First-principles data

hexagonal Fe3LaSi2 (P6_3/mmc) by r2SCAN → imaginary part of the interband dielectric function at 3 eV 10, imaginary part of the interband dielectric function at 5 eV 7.2
tetragonal PtCo2Ti2 (P4/mbm) by r2SCAN → reflectance trough wavelength 580 nm, minimum reflectance of the dip 53 %
orthorhombic Na3PoS2 (Ibam) by r2SCAN+rVV10 → unscreened Drude plasma energy 1.54 eV, unscreened plasma energy (minimum over polarisation directions) 0.41 eV, lowest plasmon frequency 1.34 eV, transparency window width above the plasmon energy 0.00 eV, α_s (opaque sample) 72 %, fraction of daylight transmitted by a 10-nm-thick film 76 %
Fe2WAl (P4/mmm) by r2SCAN → reflectance at 450 nm 48 %, reflectance at 550 nm 51 %, reflectance at 633 nm 49 %, reflectance at 650 nm 49 %
BaIn(BF4)F2 (P1) by r2SCAN → effective mass of electrons in the layer plane 0.87 m_e, electron DOS mass m_de 0.88 m_e, N_c at 300 K 2.1e+19 per cm³, energy separation to the next conduction band 2.16 eV, hole mass 5.4 m_e, hole eff. mass (in-plane) 3.7 m_e
hexagonal Hg3RbF9 (P6/mmm) by r2SCAN → imaginary part of the interband dielectric function at 0.5 eV 6.6, imaginary part of the interband dielectric function at 0.75 eV 3.8, imaginary part of the interband dielectric function at 1 eV 1.8, imaginary part of the interband dielectric function at 1.25 eV 0.84, imaginary part of the interband dielectric function at 1.5 eV 0.19, imaginary part of the interband dielectric function at 2 eV 0.09
tetragonal Ba4OF6 (P4_2/nmc) by r2SCAN → principal component of the electric field gradient at the barium site -10.9 ×10²¹ V/m², EFG asymmetry parameter η at the Ba site 0.49, magnitude of C_Q(Ba) 62.4 MHz, highest nuclear quadrupole resonance frequency of barium 32.4 MHz, principal component of the electric field gradient at the oxygen site 1.50 ×10²¹ V/m², EFG asymmetry parameter η at the O site 0.00
cubic Ni3NaRb4F12 (Im-3m) by r2SCAN+U → computed bandgap energy 0.00 eV
tetragonal Pt4NbCa2Ge3 (P-4m2) by r2SCAN → volume-specific absorption cross-section σ_abs/V of a small sphere in H₂O (400–700 nm) 15 μm²/μm³, volume-specific absorption cross-section σ_abs/V of a small sphere in H₂O (700–1350 nm) 6.5 μm²/μm³
monoclinic RbCu2(SO4)2(OH)·H2O (Cm) by r2SCAN → energy above hull (E_hull) 0.0 meV/atom, cohesive energy per atom 4.11 eV atom⁻¹, crystallographic density D_x 3.65 g/cc
tetragonal AlAsS4 (P-42c) by r2SCAN+rVV10 shifted to the HSE06 gap → n(0) 2.23, high-frequency dielectric constant ε_∞ 4.99, real refractive index (589 nm) 2.34, birefringence Δn at long wavelengths 0.059, birefringence at 589 nm 0.048, Abbe number 14
LaYS3 (P21/m) by r2SCAN+rVV10 shifted to the HSE06 gap → principal index of refraction at λ = 589 nm with vibration direction 22° from c 2.61, b-axis refractive index at 589 nm 2.66, principal refractive index at 589 nm (27° from a) 2.70
Fe4Pt5Al (P4/mmm) by r2SCAN → reflectance at 450 nm 54 %, reflectance at 550 nm 58 %, reflectance at 633 nm 57 %, reflectance at 650 nm 57 %
monoclinic Sn4Cu4La7SrO24 (Pm) by HSE06 → largest absolute integrated magnetization in any Cu atomic sphere 0.94 Bohr magnetons, largest absolute integrated magnetization in any O atomic sphere 0.13 Bohr magnetons
tetragonal MnAc2RaS5 (I4/mcm) by r2SCAN+rVV10 → closest Mn–S contact distance 2.35 Å, closest Ac–S contact distance 2.91 Å, closest Ra–S contact distance 3.49 Å
monoclinic C22H12S (P2_1) by r2SCAN+rVV10 shifted to the HSE06 gap → n(0) 2.21, high-frequency dielectric constant ε_∞ 4.89, real refractive index (589 nm) 2.60, birefringence Δn at long wavelengths 0.847, birefringence at 589 nm 1.494, photon energy at which the direct absorption coefficient reaches 1 μm⁻¹ 2.60 eV
UTiCl6 (C2/m) by r2SCAN+U+rVV10 → principal component of the electric field gradient at the titanium site -4.86 ×10²¹ V/m², EFG asymmetry parameter η at the Ti site 0.44, magnitude of C_Q(Ti) 29.0 MHz, highest nuclear quadrupole resonance frequency of titanium 6.10 MHz
CH3NH3C4H5O6 (P1) by r2SCAN+rVV10 → atomic volume 8.2 Å^3/atom; vs observed: volume 8.62 Å³/atom (120 K, diffraction)
Remeika phase Sn13Ir4Sm3 by r2SCAN → closest Ir–Sn contact distance 2.67 Å, Sn–Sn nearest-neighbor distance 2.96 Å, closest Sm–Sn contact distance 3.41 Å
Ba2Sr2Au (P4/mmm) by r2SCAN → N(E_F) with SOC 0.83 per eV per atom
cubic RhAgF6 (Fm-3m) by r2SCAN → silver site moment 0.08 Bohr magnetons, rhodium site moment 1.02 Bohr magnetons, fluorine site moment 0.10 Bohr magnetons
δ-lanthanum metaborate by r2SCAN → principal component of the electric field gradient at the lanthanum site 14.1 ×10²¹ V/m², EFG asymmetry parameter η at the La site 0.73, magnitude of C_Q(La) 70.3 MHz, highest nuclear quadrupole resonance frequency of lanthanum 14.2 MHz
trigonal Ag2HfP2O8 (P-3) by r2SCAN → O 2p orbital occupancy per atom 5.0, oxygen 2p band centre (filled states only, valence band top at zero) -3.51 eV
orthorhombic AlInSr2O5 (Cmc2_1) by r2SCAN → O 2p orbital occupancy per atom 5.2, oxygen 2p band centre (filled states only, valence band top at zero) -1.55 eV